Simulation summary

Q: What does r2SCAN+SOC give for Fe4MnSc (F-43m, no. 216)?
A: The spin-only magnetisation is 1.80 T.

Task: estimate the r2SCAN+SOC result for Mn3S8Te (R-3m, no. 166).
Answer: spin-only magnetisation 0.44 T

Q: What does r2SCAN+SOC give for Ni2MnSi (Fm-3m)?
A: The spin-only magnetisation is 1.11 T.

Task: estimate the r2SCAN+SOC result for CMn3Zn (Pm-3m, no. 221).
Answer: spin-only magnetisation 1.84 T
Experimentally, CMn3Zn (Pm-3m) has a saturation moment per atom of 0.6 μB (perovskite).

Q: What does r2SCAN+SOC give for B6Fe20Zr3 (Fm-3m, no. 225)?
A: The spin-only magnetisation is 1.62 T.

Task: estimate the r2SCAN+SOC result for BCo3Sc (Pm-3m, no. 221).
Answer: spin-only magnetisation 0.07 T

Task: estimate the r2SCAN+SOC result for TiCo4Sn (F-43m).
Answer: spin-only magnetisation 0.89 T

Q: What does r2SCAN+SOC give for spinel zinc thiochromite?
A: The spin-only magnetisation is 0.56 T.
When it is measured, the saturation moment per atom is 0.8571 μB (single crystal, in a saturating field, 1.5 K, pulsed-field magnetisation).

Task: estimate the r2SCAN+SOC result for Fe4SnV (F-43m, no. 216).
Answer: spin-only magnetisation 1.21 T

Task: estimate the r2SCAN+SOC result for Be2CsF8Mo (R-3, no. 148).
Answer: spin-only magnetisation 0.19 T

Task: estimate the r2SCAN+SOC result for CEu2I3LiN2 (Fd-3m, no. 227).
Answer: spin-only magnetisation 0.74 T

Q: What does r2SCAN+SOC give for trogtalite (cobalt diselenide)?
A: The spin-only magnetisation is 0.23 T.